* trigonal ordered Mg0.5Zn0.5S0.75Se0.25 (P3m1), (11-20) surface, 3.9 Å film: GGA-PBEsol γ_surf 0.40 J m⁻²
* orthorhombic Li2MnFeAs2O8 (Pmc21): r²SCAN (remark: not the ground state) net magnetic moment μ 0.64 μB per atom
* tetragonal Ni6GaSi (P4/mmm): revTPSS mean atomic volume 10.6 Å³ per atom
* MgTiNi2Bi2 (R3m): GGA-PBEsol lowest zone-centre optic mode frequency (negative when imaginary) 77.19 1/cm
* HgTe, film, in (110) orientation,, about 12 Å thick, with S for the outermost Te: GGA-PBEsol conduction band minimum below the vacuum level 5.14 eV
* alpha-Ga2O3 (R-3c), (0001) surface, 4.5 Å film: PBE+D3(BJ) conduction band minimum below the vacuum level 3.92 eV; vs measured: Ga2O3 (β): electron affinity 4 eV (bulk)
* In3GaN4 (Cm), (010) surface, 5.2 Å film: PBEsol+D3(BJ) ionization potential (IP) 5.17 eV
* Sn7Si (P-43m): GGA-PBEsol a-axis lattice constant 6.390 Å
* orthorhombic ordered Ga0.8Al0.2As0.8Sb0.2 (Imm2), (100) surface, 6.2 Å film: PET-OMat-S (machine-learned potential) γ_surf 0.57 J m⁻²
* trigonal Cd2PbHg3S3Se3 (P31m): LDA mean atomic volume 27.2 Å³ per atom
* tetragonal ordered Cd0.25Mg0.75O (P-4m2): HSE theoretical max. energy gap near EF 3.249 eV, theoretical highest occupied to lowest unoccupied eigenvalue gap 3.249 eV
* Fe, (0001) film, about 10 Å thick, with Co for the outermost Fe: GGA-PBE (remark: doubtful) density of states within about 0.2 eV of the Fermi energy 1.019 states/eV per atom, degree of spin polarisation around EF -4.44 %, maximum local spin moment 1.594 Bohr magnetons
* hexagonal WS2 (P63/mmc), free-standing 2D crystal, 5 layers: PBE+D3(BJ) ionization potential (IP) 5.06 eV; vs measured: WS2 (R3m): ionisation energy 5.74 eV (film, 1 layer)
* alpha-TiNI (Pmmn), Cl substituting for I, 1 in 8: LDA (remark: doubtful: it includes the strain energy of another functional's geometry) substitutional energy -0.87 eV
* pyrite-type ZnSe2, As-for-Se substitution, 1 in 16: GGA-PBEsol a-axis lattice constant 6.236 Å, ⟨dNN⟩ (dopant site, 4-fold coordination) 2.481 Å, volume change per atom -0.384 %
* AlN (Fm-3m): r²SCAN a-axis lattice constant 4.034 Å, crystal density 4.148 g/cm3, mean nearest-neighbour distance 2.017 Å, shortest interatomic distance 2.017 Å; vs measured: a = 4.05 Å (rock-salt); AlN (wurtzite, P63mc): density 3.26 g/cm³ (300 K)